DFT results

| Formula | Symmetry | System | experimental value | Method | Remark | Result |
|---|---|---|---|---|---|---|
| TiSiO4 | P2 | - | - | DFT (PBEsol) | without LO-TO splitting | highest Γ-point phonon frequency 1145 cm⁻¹ |
| TaWMo2S8 | Imm2 | +2.4% biaxial strain parallel to (010) | - | optB88-vdW | - | N(E) within ~0.4 eV of E_F 0.207 states/eV per atom |
| ordered W0.75Mo0.25S2 | P-6m2 | -3% biaxial strain parallel to (0001) | - | PBE+D3(BJ) | - | min. optical phonon freq. at Γ (imag. as negative) 21.46 cm⁻¹; average ε_∞ 11.82; n_∞ (orientational average) 3.438 |
| ordered InSe0.5S0.5 | P-6m2 | under biaxial strain of +2% in the (0001) plane, other dimensions fixed | - | r2SCAN+rVV10 | - | electron effective mass m* 0.13 m₀ |
| ordered Cd2Sb3I0.5Cl0.5 | C2 | - | - | PET-OMat-S (machine-learned potential) | - | bulk elastic modulus 21 GPa |
| Ta6Cr7 | R-3m | - | - | DFT (PBE) | without LO-TO splitting | highest Γ-point phonon frequency 347 cm⁻¹ |
| rock-salt RbH | - | - | bulk modulus = 10 GPa (powder, high-pressure X-ray diffraction) | DFT (PBE) | - | bulk elastic modulus 11 GPa |
| rock-salt NaCl | Fm-3m | - | volume = 22.43 Å³/atom (298 K, diffraction) | DFT (PBEsol) | - | atomic volume 22.1 Å3/atom |